Computed values

We ran DFT-PBEsol on orthorhombic B3 N1 P2 [Cmc21] (remark: doubtful: it includes the strain energy of another functional's geometry) and found that its excess enthalpy over a mechanical mixture of P63mc BN and P63mc BP is 264.5 meV per atom.
Experiment gives bulk TlI (Cmcm) a band gap of 2.87 eV (single crystal, 2 K, polarised reflectance). When a CsCl-type thallium monoiodide(110) slab (t_film = 11.9 Å) is calculated with HSE06@PBE, the theoretical minimum vertical band gap is 2.652 eV.